Calculated properties

* SrCaMgSi2O7 (space group P21): G0W0 with the Bethe-Salpeter equation (from r2SCAN) (remark: estimated for the indirect exciton, with the direct one at 7.27 eV) calculated optical energy gap from BSE on top of G0W0 6.87 eV
* BaZn2O3 (space group Cmc21): G0W0 with the Bethe-Salpeter equation (from r2SCAN) calculated optical energy gap from BSE on top of G0W0 3.73 eV, energy of the lowest-lying direct excitonic state at the G₀W₀+BSE level 3.73 eV, calculated E$_b$ of the optical-gap exciton 0.25 eV
* InAl4Sb5 (space group Imm2): G0W0 with the Wannier-Mott model (from r2SCAN) (remark: with the binding by the Wannier-Mott model) calculated optical energy gap from BSE on top of G0W0 1.81 eV, energy of the lowest-lying direct excitonic state at the G₀W₀+BSE level 1.86 eV
* Ba2HfO4 (space group I4/mmm): G0W0 with the Bethe-Salpeter equation (from r2SCAN) (remark: estimated for the indirect exciton, with the direct one at 5.17 eV) calculated optical energy gap from BSE on top of G0W0 4.97 eV
* Ba3SrTa2O9 (space group P-3m1): G0W0 with the Bethe-Salpeter equation (from r2SCAN) calculated optical energy gap from BSE on top of G0W0 4.71 eV, energy of the lowest-lying direct excitonic state at the G₀W₀+BSE level 4.78 eV, calculated E$_b$ of the optical-gap exciton 0.85 eV
* La$_3$O$_6$Y (space group R$\bar{3}$): G0W0 with the Bethe-Salpeter equation (from r2SCAN) calculated optical energy gap from BSE on top of G0W0 5.75 eV, energy of the lowest-lying direct excitonic state at the G₀W₀+BSE level 5.77 eV, calculated E$_b$ of the optical-gap exciton 0.41 eV
* brownmillerite Ba$_2$In$_2$O$_5$: G0W0 with the Wannier-Mott model (from r2SCAN) (remark: with the binding by the Wannier-Mott model) calculated optical energy gap from BSE on top of G0W0 2.41 eV, energy of the lowest-lying direct excitonic state at the G₀W₀+BSE level 2.41 eV [experiment: optical gap 2.94 eV (at an unstated temperature, by diffuse reflectance spectroscopy, on a polycrystal)]
* GeO$_4$Ti (space group Cmmm): G0W0 with the Bethe-Salpeter equation (from r2SCAN) calculated optical energy gap from BSE on top of G0W0 2.94 eV, energy of the lowest-lying direct excitonic state at the G₀W₀+BSE level 2.94 eV, calculated E$_b$ of the optical-gap exciton 0.26 eV
* β-Ga$_2$O$_3$: G0W0 with the Bethe-Salpeter equation (from r2SCAN) (remark: estimated for the indirect exciton, with the direct one at 4.68 eV) calculated optical energy gap from BSE on top of G0W0 4.59 eV [experiment: band gap 4.85 eV (beta, monoclinic)]
* O$_6$SnTi$_2$ (space group P$\bar{3}$1m): G0W0 with the Bethe-Salpeter equation (from r2SCAN) (remark: estimated for the indirect exciton, with the direct one at 3.68 eV) calculated optical energy gap from BSE on top of G0W0 3.20 eV
* LiInO2 (space group I41/amd): G0W0 with the Bethe-Salpeter equation (from r2SCAN) (remark: estimated for the indirect exciton, with the direct one at 4.32 eV) calculated optical energy gap from BSE on top of G0W0 3.67 eV [experiment: band gap 4.0 eV (tetragonal, powder, UV-vis diffuse reflectance)]
* Hf3SnO8 (space group P2): G0W0 with the Bethe-Salpeter equation (from r2SCAN) (remark: estimated for the indirect exciton, with the direct one at 5.58 eV) calculated optical energy gap from BSE on top of G0W0 5.44 eV
* Mg$_2$O$_5$Te (space group Cmcm): G0W0 with the Bethe-Salpeter equation (from r2SCAN) calculated optical energy gap from BSE on top of G0W0 4.65 eV, energy of the lowest-lying direct excitonic state at the G₀W₀+BSE level 4.65 eV, calculated E$_b$ of the optical-gap exciton 0.77 eV
* n = 3 Ruddlesden-Popper Ca$_4$O$_{10}$Ti$_3$: G0W0 with the Bethe-Salpeter equation (from r2SCAN) calculated optical energy gap from BSE on top of G0W0 3.99 eV, energy of the lowest-lying direct excitonic state at the G₀W₀+BSE level 4.03 eV, calculated E$_b$ of the optical-gap exciton 0.39 eV
* Ga$_2$MoO$_6$ (space group P4$_2$/mnm): G0W0 with the Bethe-Salpeter equation (from r2SCAN) calculated optical energy gap from BSE on top of G0W0 1.76 eV, energy of the lowest-lying direct excitonic state at the G₀W₀+BSE level 1.76 eV, calculated E$_b$ of the optical-gap exciton 0.27 eV
* c-BN: G0W0 with the Bethe-Salpeter equation (from r2SCAN) (remark: estimated for the indirect exciton, with the direct one at 11.26 eV) calculated optical energy gap from BSE on top of G0W0 6.24 eV [experiment: band gap 6.4 eV (zincblende, 300 K, indirect)]